| formula | symmetry | theory | result | expt. |
|---|---|---|---|---|
| ReMnGe3 | P-4c2 | DFT-r2SCAN | net spin moment 0.40 μB per atom | - |
| Li3O2Tl | R-3m | DD-r²SCANH with spin-orbit coupling | DD-r²SCANH direct–fundamental gap difference Eg,dir − Eg 0.28 eV | - |
| LiMn2O4 | Imma | DFT-r2SCAN | average volume per atom 9.9 Å^3/atom | LiMn2O4 (Fd-3m): volume = 10.02 Å³/atom (diffraction) |
| CsTl3F4 | P63mc | DFT-r2SCAN | average volume per atom 26.6 Å^3/atom | - |